[LDA] Bi2O2Se (space group R3m): calculated band gap = 1.24 eV
[PBEsol] rhombohedral ordered Ge0.5Si5.5C (space group R3m), (0001) plane strained biaxially by +2.4%: calculated band gap = 0.00 eV
[AM05] rhombohedral MgCoO3 (space group R-3): calculated band gap = 0.00 eV
[HSE06] TaNbSb2 (space group Imm2): calculated band gap = 0.00 eV
[LDA] monoclinic ordered Ga0.5Al1.5O3 (space group Cm): calculated band gap = 3.48 eV; vs experiment: Ga0.5Al1.5O3 (alloy, R-3c): band gap = 7.88 eV (film, XPS energy-loss onset)
[PBEsol] BiSbTe3, 2D sheet: calculated band gap = 0.73 eV
[revPBE+D3(BJ)] rhombohedral AgGaSTe (space group R3m): calculated band gap = 0.00 eV
[GFN1-xTB (tight binding)] rock-salt AgCl, (111) plane strained biaxially by +1.6%: calculated band gap = 1.84 eV; vs experiment: unstrained AgCl (rock-salt, Fm-3m): band gap = 3.3 eV (indirect)
[TASK] monoclinic ordered In0.25Ga0.5Al0.25As (space group Cm), +0.75% strain applied along the [001] axis: calculated band gap = 1.80 eV
[PBE] tetragonal HfNbO4 (space group P4/mmm): calculated band gap = 0.00 eV
[GLLB-SC] trigonal ordered Cd0.5Zn0.5Se (space group P3m1), -3% strain applied along the [1-100] axis: calculated band gap = 1.48 eV; vs experiment: unstrained Cd0.5Zn0.5Se (alloy, F-43m): band gap = 2.1 eV (experimental value quoted from Adachi's 2009 compilation)
[PBEsol] FeAl (space group Pm-3m), +2% biaxial strain in the (110) plane: calculated band gap = 0.00 eV; vs experiment: unstrained FeAl (Pm-3m): band gap = 0 eV (metallic, no gap)